Computed values

Crystal & Symmetry & Theory & Atomic volume [Å^3/atom] & experiment \\
\hline
bowieite (rhodium(III) sulfide) & - & DFT (r2SCAN) & 15.8 & volume = 15.54 Å³/atom (diffraction) \\
CdI2-type VCl2 & P-3m1 & DFT (PBE) & 24.8 & - \\
wurtz-kesterite Li$_{2}$ZnSnSe$_{4}$ & - & DFT (PBE) & 25.6 & volume = 24.45 Å³/atom (296 K, diffraction) \\
rutile tin dioxide & - & HSEsol & 11.8 & volume = 11.91 Å³/atom (diffraction) \\
neodymium scandate & Pnma, no. 62 & DFT (PBE) & 13.2 & volume = 12.91 Å³/atom (diffraction) \\
LaAl & Cmcm, no. 63 & DFT (PBEsol) & 25.4 & - \\
beryllium silicate & R$\bar{3}$, no. 148 & revPBE+D3 & 8.8 & volume = 8.82 Å³/atom (diffraction) \\
cotunnite-type CaH2 & Pnma & MS2 & 11.8 & volume = 11.98 Å³/atom (diffraction) \\